DFT results

| Crystal | Space group | System | Theory | Remark | Result | experimental value |
|---|---|---|---|---|---|---|
| GeSi4C5 | P3m1 | on the lattice of SnSi4C5 | PBE | - | bulk modulus 153 GPa | - |
| InGa5Te6 | - | sheet, +2.4% biaxial strain in its plane | r2SCAN | - | mean distance to the nearest neighbour 2.598 Å; height between the outermost atoms 5.423 Å; shortest distance from In to its first shell of neighbours 2.590 Å; longest distance from In to its first shell of neighbours 2.854 Å | - |
| BaCd2CSe | P3m1 | +2% biaxial strain in the (0001) plane | PET-MAD-S 1.6+D3(BJ) (machine-learned potential) | - | energy relative to the unstrained cell 5.530 meV/atom; mean in-plane stress, positive in tension 1.864 GPa | - |
| AgCuBr2 | P-4m2 | on the lattice of AgCuCl2 | vdW-DF-cx | doubtful: it relaxed to a cell whose proportions differ from the given one's by over 8% | theoretical band gap 0.76 eV | - |
| β-Ge3N4 | P63/m | started as P63 | r2SCAN | doubtful: it includes the strain energy of another functional's geometry | energy relative to the P63/m structure -0.03 meV/atom | - |
| RuO2 | P42/mnm | -1.2% biaxial strain in the (001) plane | PBEsol | - | lattice constant a 4.409 Å; lattice constant c 3.120 Å; density 7.287 g/cm³; mean distance to the nearest neighbour 1.917 Å; shortest distance from Ru to its first shell of neighbours 1.917 Å; longest distance from Ru to its first shell of neighbours 1.968 Å | unstrained RuO2 (P42/mnm): a = 4.493, c = 3.103 Å (time-of-flight powder neutron diffraction); unstrained RuO2 (tetragonal, P42/mnm): density = 6970 kg/m³ (298 K) |
| Pb3ZrTi2O9 | Pmm2 | +2% biaxial strain in the (100) plane, other dimensions held | r2SCAN | - | mean distance to the nearest neighbour 2.029 Å; shortest distance from Pb to its first shell of neighbours 2.483 Å; longest distance from Pb to its first shell of neighbours 2.951 Å | - |
| HfSi<sub>4</sub>C<sub>5</sub> | #119 | - | r2SCAN0 | - | theoretical smallest direct gap 2.312 eV | - |
| SrAu<sub>5</sub> | #191 | - | PW91 | - | density of states within about 0.2 eV of the Fermi level 0.350 states/eV per atom | - |
| AsSb<sub>3</sub>Se<sub>3</sub>Te<sub>3</sub> | #8 | - | PBE+D3 | doubtful: the gap is so narrow that the bands may be crossed or inverted | theoretical smallest direct gap 0.307 eV | - |
| PdNi<sub>7</sub> | #10 | biaxial ε<sub>∥</sub> = -1.5%, (001) plane | PBEsol | - | density of states within about 0.2 eV of the Fermi level 1.624 states/eV per atom; spin polarisation near the Fermi level -77.78 %; largest spin moment on one atom 0.667 μB; energy relative to the unstrained cell 7.498 meV/atom; mean in-plane stress, positive in tension -7.365 GPa | - |
| zirconium(IV) chloride (ZrCl<sub>4</sub>) | #13 | shear strain of +1.5% between the [010] and [001] directions | LDA | - | energy relative to the unstrained cell 0.209 meV/atom; shear stress 0.176 GPa | - |